According to PBE0, Cs2NaGaF6 (space group Fm-3m) has a total magnetic moment per atom of 0.00 μB/atom.
According to DFT-PBEsol, Sc2Ti11Mo8Pt3B24 (space group Pmmm) has a total magnetic moment per atom of 0.00 μB/atom.
At the DFT (r2SCAN) level, the (001) surface of Mg2ZrSn2Se8 (space group P212121) shows a surface energy per unit area of 0.21 J/m^2.
At the hybrid DFT (HSE06) level, PbHf7Zr8O32 (space group I-42m) shows a calculated SOC-corrected band gap of 4.24 eV.
According to r2SCAN+rVV10, Ga2AlP3HCl (space group C2/m) has a cell volume per atom of 20.1 A^3/atom.
According to DFT (r2SCAN), the (100) surface of NaMgCuSi (space group Pmn21) has a surface energy per unit area of 0.37 J/m^2.
According to DFT (r2SCAN), TaRh (space group P4/mmm) has a formation enthalpy of -0.50 eV per atom.
At the r2SCAN+U level, Ra3Mo2O9 (space group Cm) shows a calculated Eg of 2.72 eV.
According to DFT (r2SCAN), the (10-11) surface of SrIr2O6 (space group P-31m) has an IP of 5.30 eV.
According to DFT (r2SCAN), the (001) surface plane of NbAgHg (space group Cmme) has an E_vac − EF of 4.29 eV.
At the r2SCAN+rVV10 level, LaZnPO (space group P4/nmm) shows a mass per unit volume of 5.84 g/cm^3, an energy relative to the most stable decomposition products of -113 meV atom⁻¹ and an atomization energy per atom of 5.19 eV per atom.
According to r2SCAN0, PbZn6Pd7F42 (space group R-3) (anion: F) has a ΔE_hydrolysis (to HF) of -1.78 eV per H₂O.
When Rb2P3 (Fmmm) is measured, the volume is 31.77 Å³/atom (diffraction). According to r2SCAN+rVV10, Rb2P3 (space group Fmmm) has a cell volume per atom of 31.2 A^3/atom.
At the r2SCAN+U level, NaFeAs2O7 (space group P21/c) shows a total magnetic moment per atom of 0.00 μB/atom.
At the DFT (r2SCAN) level, Sc3SiC (space group Cmcm) shows a cell volume per atom of 17.3 A^3/atom.
According to DFT (r2SCAN), LaCoGa (space group Pnma) has a calculated Eg of 0.00 eV.
According to DFT-PBEsol, yttrium scandium gallium garnet (Y3Sc2Ga3O12) has a calculated smallest direct gap of 3.70 eV.
At the DFT (r2SCAN) level, Ti4Al2Po (space group P4/nmm) shows a formation enthalpy of -0.34 eV per atom.
According to DFT (r2SCAN), the (01-12) surface plane of TiMo3C4 (space group R3m) has a surface energy per unit area of 3.20 J/m^2.
At the hybrid DFT (HSE06) level, Hg2Cd2TeS3 (space group Cmm2) shows a calculated Eg of 0.84 eV.
According to r2SCAN+rVV10, Ca3EuSe2S2 (space group I4/mmm) (face: (0 0 1)) (remark: 100% if the elements aren't told apart) has a relative area of the most exposed facet family in the Wulff construction of 66 %.
At the r2SCANh level, CuMg23Cd7GaO32 (space group P1) shows a cell volume per atom of 12.7 A^3/atom.
At the r2SCAN+rVV10 level, Li2AgI3 (space group Cmc21) shows a modulus of rigidity (G) of 5 GPa and a Young's modulus of 14 GPa.
According to hybrid DFT (HSE06), ZnFe2O4 (space group R-3) has a total magnetic moment per atom of 0.00 μB/atom.
According to r2SCAN+rVV10, LuSbBr3 (space group P-3) has a cell volume per atom of 34.0 A^3/atom.
According to hybrid DFT (HSE06), CsRb3MgBr6 (space group R-3c) has a calculated smallest direct gap of 5.18 eV.
At the r2SCAN+rVV10 level, Ti4S5 (space group P63/mmc) (remark: the magnetic order is undecided) shows a site magnetic moment (max.) of 0.52 μB, a spontaneous magnetization of 0.00 T, an abs(P(EF)) of 0.00 % and a min(E_non-FM) − EFM of -3 meV per magnetic atom.
Experimentally, SrHfO3 (Pnma) has a density of 7.6 g/cm³ (orthorhombic perovskite). Experimentally, SrHfO3 (Pnma) has a band gap of 6.1 eV (film, spectroscopic ellipsometry). According to r2SCAN0, SrHfO3 (space group Pnma) has a calculated smallest direct gap of 7.03 eV, a mass per unit volume of 7.73 g/cm^3 and an energy relative to the most stable decomposition products of -50 meV atom⁻¹.
According to hybrid DFT (HSE06), GdHfTaO6 (space group Pna21) has a calculated Eg of 5.99 eV.
At the hybrid DFT (HSE06) level, GeNb2Te2Se2 (space group P21/c) shows a calculated smallest direct gap of 0.48 eV and a calculated SOC-corrected band gap of 0.17 eV.
According to DFT (r2SCAN), KTlLa4O4Te3 (space group Cmmm) has a formation enthalpy of -2.69 eV per atom.
According to DFT (r2SCAN), the (100) surface plane of TlCaB5O10 (space group P21/c) (on: anion) has an E_ads(H) on an anion of -1.54 eV.